DFT results

[GFN1-xTB (tight binding)] Al4P3As [Amm2]: volume = 21.4 Å³/atom
[PBE] niobium nitride [No. 109], -2.25% biaxial strain in the (001) plane: volume = 10.6 Å³/atom; vs measured: unstrained NbN (Fm-3m): volume = 10.57 Å³/atom (diffraction)